Calculated properties

## rock-salt europium telluride
DFT-r2SCAN results
volume per atom: 35.3 A^3/atom
measured: volume 35.68 Å³/atom (diffraction)

## orthorhombic ZrVW (Cmcm)
DFT-PBE results
volume per atom: 17.6 A^3/atom

## cubic LaIr$_{4}$Sn$_{12}$ (Im$\bar{3}$)
DFT-r2SCAN results
volume per atom: 24.6 A^3/atom

## tetragonal HfNbTe (P4/nmm)
r2SCAN+rVV10 results
volume per atom: 23.1 A^3/atom